Calculated properties

Crystal & Space group & System & Functional & Remark & Result & observed \\
\hline
Zr8TeSe2S & Cm, No. 8 & SL with (m, n) = (1, 1) & optPBE-vdW & - & D(E) averaged from about 0.4 eV below to about 0.4 eV above EF 0.593 states/eV per atom & - \\
TaNbS4 & P3m1 & 2 + 2 superlattice & HSE06+D3(BJ) & - & atomic volume 17.7 Å3/atom & - \\
intermetallic Hf2Sn & I4/mcm, No. 140 & - & DFT-PBEsol & - & spectral reflectance at 589 nm 45.89 %; index of refraction at 589 nm 3.506; index of refraction at 193 nm 1.951; optical extinction coefficient at a wavelength of 193 nm 2.880 & - \\
intermetallic TiCo2Pt & P4/mmm, No. 123 & - & WC & - & D(E) averaged from about 0.4 eV below to about 0.4 eV above EF 1.007 states/eV per atom; largest single-site spin moment (m_max) 0.000 μ_B & - \\
intermetallic Fe3Co3Ni2 & P2/c, No. 13 & SL with (m, n) = (2, 2) & DFT-PBEsol & - & atomic volume 10.7 Å3/atom & - \\
intermetallic V2CrAl & P4_2/mmc, No. 131 & - & DFT-PBEsol & - & D(E) averaged from about 0.4 eV below to about 0.4 eV above EF 1.229 states/eV per atom & - \\
CdZn5Se6 (cadmium zinc selenide) & R3, No. 146 & - & DFT-r2SCAN & - & heat of formation -0.82 eV per atom & - \\
FeCoRuGe & R-3m & 2 + 2 superlattice & DFT-PBEsol & - & atomic volume 12.2 Å3/atom & - \\
SnHg2GeAs2P2 & P-4, No. 81 & SL with (m, n) = (2, 2) & DFT-PBEsol & - & atomic volume 25.1 Å3/atom & - \\
Sb3Te2 & R-3m, No. 166 & - & PET-OMat-S (machine-learned potential) & doubtful: it relaxed to a cell whose proportions differ from the given one's by over 8% & single-crystal elastic constant C44 7.77 GPa; Poisson's ratio from the Hill-averaged bulk and shear moduli 0.360; aggregate compressional wave velocity VP 2.888 km s⁻¹; polycrystalline transverse sound velocity 1.351 km s⁻¹; θD from elastic constants 142.1 K & - \\
intermetallic Ta2WTi & P4/mmm, No. 123 & - & r2SCAN+SOC & - & D(E) averaged from about 0.4 eV below to about 0.4 eV above EF 1.260 states/eV per atom & - \\
AuCu2 & Cmcm & - & BEEF-vdW & - & D(E) averaged from about 0.4 eV below to about 0.4 eV above EF 0.280 states/eV per atom & - \\
NbSeS & P3m1, No. 156 & SL with (m, n) = (4, 4) & GFN1-xTB (tight binding) & - & D(E) averaged from about 0.4 eV below to about 0.4 eV above EF 0.956 states/eV per atom & - \\
V2Ta2GeSi & P4mm, No. 99 & - & WC & - & D(E) averaged from about 0.4 eV below to about 0.4 eV above EF 0.574 states/eV per atom & - \\
GeSe2 & I-42d & - & DFT-HSE06 & - & heat of formation -0.32 eV per atom & GeSe2 (P21/c): formation enthalpy -102 kJ/mol (by combustion calorimetry in fluorine) \\
intermetallic Mg2Ag3In & P-3m1, No. 164 & - & DFT-HSE06 & - & computed band gap 0.00 eV & - \\
intermetallic W4RuRhAg2 & Pmma, No. 51 & SL with (m, n) = (2, 2) & DFT-r2SCAN & - & atomic volume 15.4 Å3/atom & - \\
HgCdSTe & R3m & - & mBEEF & - & heat of formation -0.35 eV per atom & - \\
intermetallic TiCu5 & Cmmm, No. 65 & - & EAM (force field) & doubtful: it relaxed to a cell whose proportions differ from the given one's by over 8% & bulk modulus K 63 GPa & - \\
HfZrGe2 (hafnium zirconium germanide) & P2_1/m, No. 11 & SL with (m, n) = (4, 4) & DFT-PBEsol & - & D(E) averaged from about 0.4 eV below to about 0.4 eV above EF 0.290 states/eV per atom & - \\
zirconium germanate & Cmmm, No. 65 & - & DFT-PBEsol & - & computed band gap 1.34 eV & - \\
intermetallic Y4AgAuMg2 & P4/mmm, No. 123 & SL with (m, n) = (1, 1) & DFT-r2SCAN & - & D(E) averaged from about 0.4 eV below to about 0.4 eV above EF 0.811 states/eV per atom & - \\
intermetallic PdNi3 & P6_3/mmc, No. 194 & - & EAM (force field) & - & atomic volume 12.1 Å3/atom & - \\
DyAsO4 & I41/amd & - & HSEsol & - & magnetization M 0.83 Bohr magnetons per atom & - \\
CoNiIr4Si4 & P-3m1 & 1 + 1 superlattice & DFT-r2SCAN & - & computed band gap 0.00 eV & - \\
Ta5Ru & Cmmm & - & PET-MAD-S 1.6 (machine-learned potential) & - & atomic volume 17.1 Å3/atom & - \\
intermetallic Y2Fe2In & Cmmm, No. 65 & - & DFT-HSE06 & - & D(E) averaged from about 0.4 eV below to about 0.4 eV above EF 0.500 states/eV per atom & - \\
intermetallic Mg4NiPdAl2 & P-6m2, No. 187 & SL with (m, n) = (3, 3) & r2SCAN-L & doubtful: it includes the strain energy of another functional's geometry & heat of formation -0.36 eV per atom & - \\
rutile copper(II) fluoride & P4_2/mnm, No. 136 & - & vdW-DF-cx & doubtful: the run may have ended in a false, metastable or unconverged electronic or spin state & D(E) averaged from about 0.4 eV below to about 0.4 eV above EF 0.872 states/eV per atom; largest single-site spin moment (m_max) 0.000 μ_B & CuF2 (monoclinic distorted rutile, P21/c): ordered moment 0.75 μB (for Cu, neutron powder diffraction) \\
NdSF & P4/nmm, No. 129 & - & DFT-r2SCAN & - & atomic volume 17.8 Å3/atom & volume 17.76 Å³/atom (diffraction) \\
RbKBr2F2 & Cmmm, No. 65 & SL with (m, n) = (1, 1) & DFT-PBEsol & - & directional harmonic mean hole mass ⟨1/mh*⟩⁻¹ 2.123 mₑ & - \\
intermetallic Ti2Cu3Ag3 & Pmm2, No. 25 & SL with (m, n) = (1, 1) & DFT-PBEsol & - & atomic volume 14.6 Å3/atom & - \\